Computed values

crystal; symmetry; case; theory; remark; result; lab value
BiI₃; #162; sheet, 1-layer; LDA; -; E_vac − E_VBM 6.67 eV; BiI3 (R-3): ionisation energy 6 eV (film, ultraviolet photoelectron spectroscopy)
Ge₂Sb₂Te₅; #8; (010) surface, 9.0 Å thick film; LDA; -; vacuum work function 4.91 eV; Ge2Sb2Te5 (metastable rock salt, Fm-3m): work function 5.1 eV (film, (111) face, laser photoemission)
GeSi₁₁; #8; neutral Si monovacancy (V_{Si}) (site 9 of 11), 36-site supercell; PBEsol; doubtful; "total magnetization of the cell 0.500 Bohr magnetons; highest spin moment of any atom 0.093 Bohr magnetons"; -
Fe₃Ge; #221; As at the Ge position (As_{Ge}), 12.5% As doping; PBEsol; -; "unit-cell edge length a 3.586 Å; average distance from the impurity site to the 12 nearest atoms 2.541 Å; volume change per atom 0.145 %"; -
hexagonal close-packed Al; -; (101̄0) surface, 14.8 Å thick film; r2SCAN; -; vacuum work function 4.30 eV; Al (fcc, Fm-3m): work function 4.2 eV (photoelectric)
zinc-blende GaP; F-43m; Ge substituting for Ga, 6.25% Ge; r2SCAN; -; "unit-cell edge length a 5.457 Å; average distance from the impurity site to the 4 nearest atoms 2.390 Å; volume change per atom 0.305 %"; -
Hf2ZrC3; P-3m1; (10-10) surface, 11.4 Å film; PW91; -; near-Fermi-level density of states (DOS, window half-width ≈ 0.2 eV) 0.501 states/eV per atom; -
rock-salt AgCl; #225; neutral Ag monovacancy (V_{Ag}), 32-atom simulation cell, Ag-rich chemical potentials; LDA; -; E_form 0.06 eV; -
Ge2Sb2S5; Cm; -; LDA; -; mean S–neighbor distance (4 nearest neighbors) 2.663 Å; -
Li₃PS₄; #121; (100) surface, 5.5 Å thick film; PBEsol; -; γ_surf 0.48 J m-2; -
ordered Sn₀.₅Ge₀.₅Sb₂Se₂Te₂; #8; -; r2SCAN+rVV10; -; calculated energy band gap 0.00 eV; -
Pt₃S₂Se₄; #12; sheet, 1-layer; PBE+D3(BJ); -; E_vac − E_VBM 5.88 eV; -
BiSb; #160; (112̄0) surface, 6.6 Å thick film; PBE+D3(BJ); -; E_vac − E_VBM 4.42 eV; -
rock-salt TiN; Fm-3m; (110) surface, 7.4 Å film; PBE; -; near-Fermi-level density of states (DOS, window half-width ≈ 0.2 eV) 0.508 states/eV per atom; -
ordered W₀.₅Mo₀.₅Se₁.₅Te₀.₅; #10; sheet, 1-layer; GLLB-SC; -; calculated energy band gap 2.05 eV; -
Hf₂TiCN₂; #44; neutral C-on-N antisite defect (C_{N}) (site 2 of 2), vs. pure elements, 30 atoms/cell; PBE; -; E_form 1.56 eV; -
ordered Zr₀.₅Ti₀.₅Si₂; #38; neutral Si monovacancy (V_{Si}) (site 3 of 4), 30-site supercell; r2SCAN; -; near-Fermi-level density of states (DOS, window half-width ≈ 0.4 eV) 0.283 states/eV per atom; -
ordered In₀.₂₅Ga₀.₂₅Al₀.₅Sb; #121; -; TPSS; doubtful; conduction-band effective mass 0.12 m_e; -
Hf4C3N; R-3m; (11-20) surface, 6.6 Å film; PBEsol; -; calculated energy band gap 0.00 eV; -
sulvanite-type Cu₃TaS₄; -; -; PBE; -; V/N 21.5 Å³/atom; -
GaAlNAs; #160; (112̄0) surface, 5.3 Å thick film; PBEsol; doubtful: it includes the strain energy of another functional's geometry; γ_surf 0.62 J m-2; -
zircon-type ScAsO₄; #141; -; MACE-MPA-0 (machine-learned potential); -; V/N 12.1 Å³/atom; -
CoPAs₂Cl₂; #5; -; LDA; doubtful: the gap is so narrow that the bands may be crossed or inverted; calculated energy band gap 0.07 eV; -
skippenite (Bi₂Se₂Te); -; sheet, 3-layer slab; PBE+D3(BJ); -; cleavage energy Ecl 0.43 J m-2; -